According to PBE, CoPtAl2 (P4/mmm, no. 123) has a magnetic moment of 0.2 μB/atom. At the PBE level, MgZn2S2Se (I-4m2, no. 119) shows a calculated smallest direct gap of 1.913 eV. In the lab, undoped Ga2O3 (α, corundum, R-3c) shows a band gap of 5.1 eV. At the PBEsol level, substitutional germanium on the gallium site in α-Ga2O3 (R-3c, no. 167) (x_Ge = 12.5%) shows a calculated widest gap near the Fermi level of 1.682 eV and a calculated gap between filled and empty levels of 0.000 eV. According to r2SCAN, FeCo2Ni (R3m, no. 160) has a magnetic moment of 1.8 μB/atom. According to PBEsol, a neutral vacant zirconium site in D023 ZrAl3 (supercell size: 32 atoms) has a mean outward shift of the defect site's first shell of neighbours of -0.053 Å and a largest shift of a host atom of 0.130 Å. According to PET-OMat-S (machine-learned potential), a neutral vacant gallium site (site 1 of 4) in InGa2N3 (P3m1, no. 156) (36-atom host supercell, chemical potentials taken from the elemental phases) has a formation energy of 6.6 eV. At the PBE+D3(BJ) level, the (010) surface of Be3ZnO4 (Amm2) (17.0 Å film) (remark: doubtful: it includes the strain energy of another functional's geometry) shows a surface energy of 1.4 J/m2. As measured, MgTiO3 (R-3) has a volume of 10.25 Å³/atom (diffraction). According to PBE, MgTiO3 (C2/m, no. 12) has a volume of 12 Å³/atom.